{"formula": "Ba2UAs3", "sg": "C2/m", "case": "(10-1) surface", "xc": "r2SCAN meta-GGA", "ionization potential [eV]": 3.7}
{"formula": "Cs2 O11 Ti5", "sg": "C2/m", "xc": "r²SCANh", "remark": "without LO-TO splitting", "highest zone-center phonon frequency [cm⁻¹]": 972}
{"formula": "Cd2Ni3O8", "sg": "C2/m", "xc": "r²SCAN+U", "lattice thermal conductivity along a at 300 K by the Boltzmann equation in r2SCAN+U [W/(m K)]": 10.71, "lattice thermal conductivity along b at 300 K by the Boltzmann equation in r2SCAN+U [W/(m K)]": 12.88, "lattice thermal conductivity along c at 300 K by the Boltzmann equation in r2SCAN+U [W/(m K)]": 14.92, "lattice thermal conductivity in its best direction at 300 K by the Boltzmann equation in r2SCAN+U [W/(m K)]": 14.94, "free path beyond which half of the heat is carried at 300 K by the Boltzmann equation in r2SCAN+U [nm]": 73.2, "mean lattice thermal conductivity with one isotope of each element at 300 K by the Boltzmann equation in r2SCAN+U [W/(m K)]": 12.89}
{"formula": "CrVO4-type TiPO4", "sg": "Cmcm", "xc": "r2SCAN meta-GGA", "volume [Å³ per atom]": 11, "expt.": "volume = 11.09 Å³/atom (diffraction)"}
{"formula": "Lu1 Mo1 O4", "sg": "C2/c", "xc": "r²SCAN0", "calculated least direct gap [eV]": 2.67, "density [g/cm³]": 8.00, "energy above competing phases [meV/atom]": -32}
{"formula": "MgV2O4", "sg": "I41/a", "xc": "r²SCAN+U", "largest atomic moment [μB]": 1.51, "magnetisation [T]": 0.00, "lead of parallel spins over the best other order [meV per magnetic atom]": -24, "expt.": "MgV2O4 (tetragonally distorted spinel, I-4m2): ordered moment = 0.47 μB (for V, neutron diffraction)"}
{"formula": "Ca1 Ho2 N4 Zr1", "sg": "Fmm2", "xc": "r2SCAN meta-GGA", "formation energy [eV per atom]": -1.9}
{"formula": "Mg1 O4 Zn3(10-1) slab", "sg": "Cm", "xc": "r²SCAN+rVV10", "surface energy [J/m²]": 1.4}
{"formula": "defect chalcopyrite HgIn2Te4", "xc": "Boltzmann equation in r²SCAN+rVV10", "share of the lattice thermal conductivity that is tunnelling between modes at 300 K by the Boltzmann equation in r2SCAN [%]": 2.76, "ratio of the best direction's lattice thermal conductivity to the worst's at 300 K by the Boltzmann equation in r2SCAN": 1.07, "lattice thermal conductivity in its worst direction at 300 K by the Boltzmann equation in r2SCAN [W/(m K)]": 1.44, "mean width of the phonons, as a share of their frequency, at 300 K by the Boltzmann equation in r2SCAN [%]": 1.58, "mean lattice thermal conductivity at 300 K by the Boltzmann equation in r2SCAN [W/(m K)]": 1.51}
{"formula": "Au2 Pt7(2-1-12) slab", "sg": "P-31m", "xc": "r²SCAN+rVV10", "surface energy [J/m²]": 2.0}
{"formula": "Al8 Ce1 Mn4", "sg": "I4/mmm", "xc": "r2SCAN meta-GGA", "net magnetic moment [μB per atom]": 0.0}
{"formula": "Cd2 Te3 Zn1", "sg": "Cc", "case": "temperature: 600, bands: hse06, carriers: holes, doping: 19", "xc": "perturbation theory (r²SCAN)", "electronic permittivity, as AMSET was given it": 7.6}
{"formula": "Ag1 La1 O2", "sg": "R-3m", "xc": "r2SCAN meta-GGA", "electronic permittivity by r2SCAN": 4.48}
{"formula": "Lu4HfN4", "sg": "I4/m", "xc": "r2SCAN meta-GGA", "shear modulus [GPa]": 108, "Young's modulus [GPa]": 265}
{"formula": "Al2 O11 Te4", "sg": "P21/c", "xc": "r2SCAN meta-GGA", "volume [Å³ per atom]": 14}
{"formula": "Mg2ZnTe3", "sg": "Cc", "case": "temperature: 300, mass of: Mg, mass: 65.4", "xc": "Boltzmann equation in r²SCAN, with Mg's mass set to 65.4", "mean lattice thermal conductivity at 300 K by the Boltzmann equation in r2SCAN, with one element's mass changed [W/(m K)]": 9.99, "lattice thermal conductivity in its best direction at 300 K by the Boltzmann equation in r2SCAN, with one element's mass changed [W/(m K)]": 10.63, "lattice thermal conductivity in its worst direction at 300 K by the Boltzmann equation in r2SCAN, with one element's mass changed [W/(m K)]": 9.54, "ratio of the best direction's lattice thermal conductivity to the worst's at 300 K by the Boltzmann equation in r2SCAN, with one element's mass changed": 1.11, "mean lattice thermal conductivity with one isotope of each element at 300 K by the Boltzmann equation in r2SCAN, with one element's mass changed [W/(m K)]": 10.25, "mean width of the phonons, as a share of their frequency, at 300 K by the Boltzmann equation in r2SCAN, with one element's mass changed [%]": 1.06}
{"formula": "Ca1 Nb2 O4", "sg": "Pbcm", "xc": "Slack's formula on r²SCAN's elastic constants", "lattice thermal conductivity at 300 K by Slack's formula [W/(m K)]": 7.07}
{"formula": "Ge2 Se1 Te1", "sg": "P21/m", "xc": "r2SCAN meta-GGA", "density [g/cm³]": 5.57, "energy above competing phases [meV/atom]": 82, "cohesive energy [eV/atom]": 3.21}
{"formula": "As1 Ir1 La1", "sg": "I41md", "xc": "r2SCAN meta-GGA", "resistivity at 300 K [μΩ cm]": 111}
{"formula": "Bi1 Te2 Th3", "sg": "P4/mmm", "xc": "r²SCAN+rVV10", "shear modulus [GPa]": 55, "Young's modulus [GPa]": 136}
{"formula": "Bi2 Pd3 S2(310) slab", "sg": "I213", "xc": "r2SCAN meta-GGA", "surface energy [J/m²]": 0.7}
{"formula": "Ag2 Al1 B1 S4", "sg": "I-4", "xc": "HSE06 hybrid DFT", "lattice thermal conductivity along a at 300 K by the Boltzmann equation in HSE06 [W/(m K)]": 1.47, "lattice thermal conductivity along b at 300 K by the Boltzmann equation in HSE06 [W/(m K)]": 1.47, "lattice thermal conductivity along c at 300 K by the Boltzmann equation in HSE06 [W/(m K)]": 1.34, "free path beyond which half of the heat is carried at 300 K by the Boltzmann equation in HSE06 [nm]": 13.1, "mean lattice thermal conductivity with one isotope of each element at 300 K by the Boltzmann equation in HSE06 [W/(m K)]": 1.44, "share of the heat-carrying phonons' scattering that is by four-phonon collisions at 300 K by the Boltzmann equation in HSE06 [%]": 28.3}
{"formula": "Cd2 Mg2 Se3 Te1", "sg": "C2", "xc": "HSEsol", "calculated band gap [eV]": 2.3}
{"formula": "C1 Se1 Ti3", "sg": "Cmcm", "xc": "r2SCAN meta-GGA", "mean ε2 of the transitions between bands from 800 to 2500 nm": 46.1, "mean absorption of a small sphere in water from 700 to 1350 nm [μm² per μm³]": 5.19, "mean absorption of a small sphere in water from 400 to 700 nm [μm² per μm³]": 17.8}